At the PET-OMat-S+D3(BJ) (machine-learned potential) level, an isolated sheet of SnSSe (P3m1) (3 ML) shows an energy of cleavage of 0.36 J/m².
At the HSE06@PBE level, a neutral V_S center (site 4 of 5) in zinc sulphide (ZnS) (Cm) (30 atoms per supercell) shows a calculated widest gap in the density of states around EF of 2.724 eV and a calculated electronic gap between occupied and empty levels of 2.724 eV. Experimentally, undoped ZnS (cubic, F-43m) has a band gap of 3.8 eV (single crystal).
At the DFT-PBEsol level, an isolated sheet of TaMoS₄ shows a work function Φ of 6.02 eV.
According to DFT-PBE, a neutral O vacancy (site 1 of 3) in BaCuB2O5 (C2) (27-atom cell, from the pure elements) has a defect formation energy of 5.33 eV.
According to MS2, an isolated sheet of 3R-niobium disulphide (R3m) (1 layer thick) (remark: doubtful: it includes the strain energy of another functional's geometry) has an E_form of -1.13 eV/atom.
At the DFT-PBEsol level, ordered Ga₀.₅Al₀.₅As₀.₇₅Sb₀.₂₅ (R3m) shows a cell length a of 4.091 Å, a lattice parameter c of 40.15 Å, a crystal density of 4.621 g/cm³, an average nearest-neighbor distance ⟨dNN⟩ of 2.476 Å and a minimum nearest-neighbour distance of 2.441 Å.
At the DFT-PBEsol level, a neutral V_O center in B8 barium monoxide (supercell size: 36 atoms, chemical potential limit: Ba-rich) (remark: doubtful: it includes the strain energy of another functional's geometry) shows a defect formation energy of 0.62 eV.
At the DFT-PBEsol level, an Ir₄Pt(110) slab (I4/m) (12.9 Å thick film) shows a surface energy σ of 3.34 J/m².
At the DFT-r2SCAN level, a PdSeS(010) slab (Pca2₁) (5.9 Å thick film) shows a calculated band gap of 0.93 eV. Measurements on bulk PdSeS (alloy, Pbca) find a band gap of 0.65 eV.
According to HSE06@PBE, an isolated sheet of AgGaBr₄ (C2/m) (2 ML) has a calculated band gap of 2.41 eV.
At the DFT-PBEsol level, an ordered Cd₀.₄Hg₀.₂Zn₀.₄S(112̄0) slab (R3m) (8.0 Å thick film) shows an ionization potential of 6.01 eV.
At the DFT-r2SCAN level, S substituting for As in GaAlNAs (R3m) (1 in 7) shows an electronic DOS in a window of about ±0.4 eV centered on the Fermi energy of 0.067 states/eV per atom.
At the rev-vdW-DF2 level, Bi substituting for Cd in Pb2CdS2Se (P3m1) (1 in 4) (remark: doubtful: it includes the strain energy of another functional's geometry) shows a ΔE_sub of 0.77 eV.
At the DFT (LDA) level, the (110) surface of Li3Cl2I (I4/mmm) (13.7 Å film) shows a calculated band gap of 4.53 eV.
According to DFT-PBE, FeSi-type ruthenium monosilicide has a V/N of 13.3 Å3/atom.
At the DFT-PBE level, hcp elemental silver shows an electronic DOS in a window of about ±0.2 eV centered on the Fermi energy of 0.294 states/eV per atom and an average Fermi velocity of 13.08 10⁵ m/s.